Calculated properties

According to r²SCAN, SrAlF$_{5}$ (strontium aluminum fluoride) (space group C2/c, monoclinic) has a volume of 14.6 Å³/atom. Measurements on SrAlF5 (P21/c) find a volume of 12.76 Å³/atom (295 K, diffraction).

At the r2SCAN+rVV10 level, Pb$_{3}$S$_{2}$F$_{2}$ (space group R-3m, rhombohedral) shows a volume of 22.4 Å³/atom.

According to r2SCAN+rVV10, CsICl$_{2}$ (cesium dichloroiodide) (space group R-3m, rhombohedral) has a volume of 34.3 Å³/atom. As measured, it has a volume of 35.27 Å³/atom (diffraction).

At the RPBE level, a (110)-oriented surface of Ga$_{3}$Ni$_{2}$Ac (space group Cmcm, orthorhombic) shows an adsorption energy of O by RPBE of -1.03 eV.

According to r2SCAN+rVV10, HgSrBaTe$_{3}$ (space group Pnma, orthorhombic) has a magnetic moment of 0.00 μB/atom.

At the r²SCAN level, Ni$_{3}$GeSi$_{5}$ (space group Imm2, orthorhombic) shows a volume of 13.4 Å³/atom.

At the r²SCAN level, InNiY$_{2}$ (space group Cmcm, orthorhombic) shows a largest atomic moment of 0.36 μB, a magnetisation of 0.00 T, a size of the spin polarisation at Fermi level of 0.0 % and a lead of parallel spins over the best other order of -4 meV per magnetic atom.

According to VASP (PBEsol with hybrid band edges), WS$_{2}$ (dopant: Nb, doping density: 10^20.7/cm³, growth: 900 °C at anion share 0.8) has a log10 of the holes per cm³ of 20.70 and a supersaturation of 0.242 eV.

At the r²SCAN level, Na7B3N3Cl7 (space group Pmm2) shows a density of 2.10 g/cm³, an energy above competing phases of 33 meV/atom and a cohesive energy of 4.33 eV/atom.

According to r²SCAN, TbKF$_{4}$ (space group I4$_{1}$/amd, tetragonal) has a depth of the self-trapped hole's level of 4.87 eV and a hole self-trapping energy of 2.13 eV.

According to PBEsol, Th2ZrRh3Sn3 (space group Amm2) has a volume of 20.9 Å³/atom.

At the r²SCAN level, RhNdSi (space group P4/nmm, tetragonal) shows a density of 7.55 g/cm³, an energy above competing phases of 12 meV/atom and a states at Fermi level of 0.49 per eV per atom.

According to VASP (PBE), a 10 µm, 2×10¹⁵ cm⁻³ doped 3C-SiC drift region (remark: an upper limit) has a log10 of the tunnelling current at breakdown of -20 A/cm².

According to r²SCAN, A15 Nb3Pt (space group Pm-3n) has a formation energy of -0.46 eV/atom.

According to r2SCAN+rVV10, 1T-SnSe2 (space group P-3m1) has a magnetic moment of 0.00 μB/atom.

At the r²SCAN level, NaLa8H8S6 (space group R-3m) (along: 0 0 1) shows an ideal tensile strength of 11.7 GPa and a tensile strain at the peak stress of 17 %.